AgCd2GaTe4 in Pmn21
functional: GGA-PBEsol
lowest optical-branch frequency at the BZ center (negative for an imaginary mode): 27.63 cm^-1

tetragonal AlBN2 in #115
functional: rSCAN
atomic volume: 8.0 Å³/atom

orthorhombic AlB2PAs2 in #44, +2% strain along the [010] axis, no transverse cell relaxation
functional: optB86b-vdW
calculated lowest direct bandgap: 1.168 eV

hexagonal VFeSb in #194, under uniaxial strain of +1.5% in the [1-100] direction
functional: HISS
calculated band gap: 0.00 eV

monoclinic Ga3AlBi3As in #6
functional: r²SCAN
formation enthalpy: -0.09 eV per atom

monoclinic gallium(II) selenide in #8
functional: PET-OMAD-S+D3(BJ) (machine-learned potential)
atomic volume: 22.9 Å³/atom
experiment: GaSe (P63/mmc): volume 24.13 Å³/atom (diffraction)

monoclinic Ga3Al2N4P in #8, (010) plane strained biaxially by +2%, remaining dimensions unchanged
functional: HISS
calculated lowest direct bandgap: 1.726 eV
strain energy: 13.14 meV atom⁻¹
average in-plane stress (tensile positive): 8.295 GPa

monoclinic Ti2TaGeSi5 in #5
functional: PET-MAD-S 1.6 (machine-learned potential)
B0: 142 GPa